Crystal & Space group & Case & Method & Remark & Cell volume per atom [A^3/atom] & measured \\
\hline
KFeO$_{2}$ & Fd$\bar{3}$m, No. 227 & - & PBEsol & not the ground state & 18 & KFeO2 (Pbca): volume = 15.55 Å³/atom (diffraction) \\
L10 MnPd & P4/mmm & - & PBEsol & not the ground state & 14 & volume = 14.84 Å³/atom (diffraction) \\
HgCd$_{3}$S$_{3}$Se & P3m1, No. 156 & - & PET-OMat-S (machine-learned potential) & - & 27 & - \\
Mg$_{2}$TiGeO$_{6}$ & R3, No. 146 & biaxially strained by +1.6% in the (0001) plane & rigid-ion Morse (force field) & - & 10 & - \\